Simulation summary

compound  symmetry  case  theory  volume per atom [Å³ per atom]  experimental value
tetragonal LiMnAs (lithium manganese arsenide)  P4/nmm  biaxial ε∥ = +1%, (100) plane  DFT (PBEsol)  16.9  unstrained LiMnAs (P4/nmm): volume = 18.72 Å³/atom (diffraction)